{"formula": "NaBaCdBi", "sg": "P4/nmm", "xc": "DFT (PBEsol)", "cell volume per atom [Å3/atom]": 32.2}
{"formula": "NiFe7", "sg": "No. 47", "case": "-2% biaxial strain in the (100) plane", "xc": "EAM (force field)", "cell volume per atom [Å3/atom]": 11.3}
{"formula": "CuCa3N2O", "sg": "No. 123", "case": "+2% uniaxial strain along [001]", "xc": "HSE12s", "cell volume per atom [Å3/atom]": 15.0}
{"formula": "monoclinic Pt3Si", "case": "-3% biaxial strain in the (100) plane", "xc": "r2SCAN meta-GGA", "cell volume per atom [Å3/atom]": 14.6}
{"formula": "Cd4MgS4Te", "sg": "No. 160", "case": "+2.4% uniaxial strain along [0001]", "xc": "MACE-MPA-0 (machine-learned potential)", "cell volume per atom [Å3/atom]": 27.8}
{"formula": "VHfO4", "sg": "No. 12", "case": "+0.8% biaxial strain in the (001) plane", "xc": "PET-OMat-S (machine-learned potential)", "cell volume per atom [Å3/atom]": 13.5}
{"formula": "CrRb3Se4", "sg": "No. 217", "xc": "N12", "cell volume per atom [Å3/atom]": 34.6}
{"formula": "Li3NbO4", "sg": "I-42m", "xc": "r2SCAN meta-GGA", "cell volume per atom [Å3/atom]": 11.3, "observed": "Li3NbO4 (C2/m): volume = 9.39 Å³/atom (20 K, diffraction)"}
{"formula": "C4H5BrN2O", "sg": "No. 2", "xc": "HSE06+D3(BJ)", "cell volume per atom [Å3/atom]": 11.2, "observed": "volume = 11.53 Å³/atom (293 K, diffraction)"}
{"formula": "cadmoindite (CdIn2S4)", "xc": "DFT (PBEsol)", "cell volume per atom [Å3/atom]": 22.9, "observed": "volume = 22.48 Å³/atom (diffraction)"}
{"formula": "L12 PtNi3", "xc": "EAM (force field)", "cell volume per atom [Å3/atom]": 11.4}
{"formula": "W5Al2C3", "sg": "R-3m", "case": "-1.5% biaxial strain in the (11-20) plane", "xc": "PET-MAD-S 1.6 (machine-learned potential)", "cell volume per atom [Å3/atom]": 12.5}
{"formula": "Xe", "sg": "No. 194", "case": "at 1.5 GPa", "xc": "rVV10", "cell volume per atom [Å3/atom]": 46.7}
{"formula": "RhIrCr6", "sg": "No. 200", "case": "-1% biaxial strain in the (001) plane", "xc": "PET-OMat-S (machine-learned potential)", "cell volume per atom [Å3/atom]": 12.3}
{"formula": "fcc Mo", "xc": "PBEsol+SOC", "cell volume per atom [Å3/atom]": 15.6, "observed": "Mo (Im-3m): volume = 15.58 Å³/atom (diffraction)"}
{"formula": "CSe2", "sg": "No. 64", "case": "at 6 GPa", "xc": "rVV10", "cell volume per atom [Å3/atom]": 21.1}
{"formula": "Cr4ScC4", "sg": "No. 87", "case": "at 6 GPa", "xc": "DFT (PBEsol)", "cell volume per atom [Å3/atom]": 9.7}
{"formula": "Mg3HgS3Te", "sg": "No. 160", "xc": "r2SCAN meta-GGA", "cell volume per atom [Å3/atom]": 25.7}
{"formula": "BiNa", "sg": "No. 194", "xc": "r2SCAN meta-GGA", "cell volume per atom [Å3/atom]": 30.4}
{"formula": "Cd6BeTe7", "sg": "No. 146", "xc": "DFT (PBEsol)", "remark": "doubtful", "cell volume per atom [Å3/atom]": 31.8}
{"formula": "Ca2Au5Al2", "sg": "P4/mmm", "xc": "r2SCAN meta-GGA", "cell volume per atom [Å3/atom]": 20.3}
{"formula": "GeCoSi", "sg": "Pnma", "xc": "PET-OMat-S (machine-learned potential)", "cell volume per atom [Å3/atom]": 13.8}
{"formula": "VAl3C2P2", "sg": "No. 164", "xc": "r2SCAN meta-GGA", "cell volume per atom [Å3/atom]": 11.9}
{"formula": "Ga2Hf3", "sg": "No. 127", "case": "+3% biaxial strain in the (001) plane", "xc": "HSE06 hybrid DFT", "cell volume per atom [Å3/atom]": 19.5}
{"formula": "Sn6AgCo", "sg": "No. 148", "xc": "HSE06 hybrid DFT", "cell volume per atom [Å3/atom]": 24.1}
{"formula": "BaNiPb2", "sg": "Cmcm", "case": "-1% uniaxial strain along [100]", "xc": "r2SCAN meta-GGA", "cell volume per atom [Å3/atom]": 28.2}
{"formula": "Pb2Cd5S6Se", "sg": "No. 160", "xc": "r2SCAN meta-GGA", "cell volume per atom [Å3/atom]": 28.4}
{"formula": "CaIrIn", "sg": "Pnma", "xc": "vdW-DF-cx", "cell volume per atom [Å3/atom]": 21.6}
{"formula": "Cd4SSe3", "sg": "Pmm2", "xc": "PET-OMat-S+D3(BJ) (machine-learned potential)", "cell volume per atom [Å3/atom]": 27.8}
{"formula": "Co2NiCu", "sg": "P21/m", "case": "-3% uniaxial strain along [100]", "xc": "PET-OMat-S (machine-learned potential)", "cell volume per atom [Å3/atom]": 10.9}
{"formula": "C14 Laves phase Co2Ta", "case": "+1.5% uniaxial strain along [11-20]", "xc": "SevenNet-l3i5 (machine-learned potential)", "cell volume per atom [Å3/atom]": 12.7, "observed": "unstrained Co2Ta (Fd-3m): volume = 12.59 Å³/atom (diffraction)"}
{"formula": "Ag7Cu", "sg": "No. 225", "case": "+2% biaxial strain in the (100) plane", "xc": "MACE-MPA-0 (machine-learned potential)", "cell volume per atom [Å3/atom]": 17.8}